Computed values

HSE06 run on (010) distrontium cerate surface (space group Pbam), 5.1 Å slab finished: E_vac − E_VBM = 5.01 eV
optPBE-vdW run on Ni3CoY2Si2Ge2 (space group I212121) finished: DOS within ~0.4 eV of EF = 0.539 states/eV per atom, DOS spin polarization near EF = -0.14 %, maximum spin magnetic moment on a single atom = 0.627 μ_B
r²SCAN run on (010) Al2In3As4Sb surface (space group Imm2), 4.3 Å slab finished: surface energy σ = 0.52 J m-2
r²SCAN run on YFBr2, V_Y (q = 0) center in a sheet, 36-atom supercell finished: computed largest energy gap near the Fermi level = 2.307 eV, computed energy of the lowest unoccupied state relative to the highest occupied state = 0.138 eV
r²SCAN run on Ti4N5 (space group I4/m), vanadium atom occupying a titanium lattice site, substituted fraction x = 1/16 finished: DOS within ~0.4 eV of EF = 0.256 states/eV per atom
rMS-RPBEl run on Fe3Ge (space group Fm-3m) finished: DOS within ~0.4 eV of EF = 0.826 states/eV per atom, DOS spin polarization near EF = -20.51 %, maximum spin magnetic moment on a single atom = 2.508 μ_B; vs lab value: Fe3Ge (Pm-3m): ordered moment 2.2 μB (for Fe, by magnetisation measurements)
r²SCAN run on Al3Ga2InP6 (space group P3m1), V_Ga (q = 0) center (site 2 of 2), 48-atom supercell finished: mean outward relaxation of the nearest neighbours around the defect = -0.003 angstrom, maximum host-atom displacement = 0.056 angstrom
r²SCAN run on ZnPd14As (space group Amm2), V_Pd (q = 0) center (site 5 of 7), 32-atom cell, chemical potentials of the pure elements finished: formation energy = 1.22 eV